Simulation summary

compound	symmetry	system	method	remark	result	experiment
As1 Na1 Zn1	No. 129	-	PET-OMAD-S (machine-learned potential)	-	volume 20.0 Å³ per atom	-
fluorite-type SrCl2	Fm-3m	-	PBE0@PBE	-	calculated smallest direct gap 7.625 eV	band gap 7.5 eV (Cl K and L2)
rock-salt KBr	Fm-3m	-	DFT-PBEsol	-	bulk modulus 15 GPa	bulk modulus 14.8 GPa (NaCl structure, 298 K, adiabatic)
rocksalt calcium sulphide	No. 225	(001) in-plane biaxial strain of +2.4%, no out-of-plane cell relaxation	GW (G₀W₀@PBE)	-	calculated smallest direct gap 5.041 eV	unstrained CaS (NaCl structure, Fm-3m): smallest direct gap 5.34 eV (2 K, at X)
β-NiZn	Pm-3m	-	DFT-PBEsol	-	calculated band gap 0.00 eV	-
As1 Ga1 In2 P2	No. 119	-	DFT-PBEsol	-	elastic Debye temperature 301.5 K	-
zincblende boron arsenide	-	biaxially strained by +2.4% in the (110) plane	AM05	-	volume 14.2 Å³ per atom	unstrained BAs (F-43m): volume 13.63 Å³/atom (diffraction)
Al1 Ga1 O3	No. 160	biaxially strained by -1% in the (0001) plane	PBE+D3(BJ)	-	elastic constant C33 75.71 GPa; elastic constant C44 38.32 GPa; energy relative to the unstrained cell 1.870 meV/atom; mean in-plane stress, positive in tension -3.078 GPa; Poisson's ratio (Hill average) 0.303; longitudinal speed of sound in a polycrystal 6.079 km/s	-
NaCl-type hafnium monocarbide	-	-	DFT-r2SCAN	-	electron-phonon coupling constant λ 0.189; electrons' mean free path at 300 K 24.82 nm	-
Al1 C1 W1 Zr1	No. 186	-	MACE-MPA-0 (machine-learned potential)	without LO-TO splitting	highest zone-center phonon frequency 470 cm⁻¹	-
C15 ZrMo2	No. 227	-	DFT-PBEsol	-	electron-phonon coupling constant λ 0.294; electrons' mean free path at 300 K 9.439 nm	-
table salt	-	-	DFT-PBE	-	bulk modulus 24 GPa	bulk modulus 24 GPa (rock salt)
Ge1 Nb1 Ta1	No. 156	-	rVV10	-	volume 18.9 Å³ per atom	-
cubic potassium calcium fluoride	-	-	RPBE	-	volume 19.1 Å³ per atom	-
breithauptite (nickel antimonide)	-	uniaxial ε_[0001] = +3%, ε⊥ = 0	DFT (LDA)	-	calculated band gap 0.00 eV	-
CuPt-ordered InGaAs2	No. 160	-	DFT-PBEsol	-	volume 25.5 Å³ per atom	-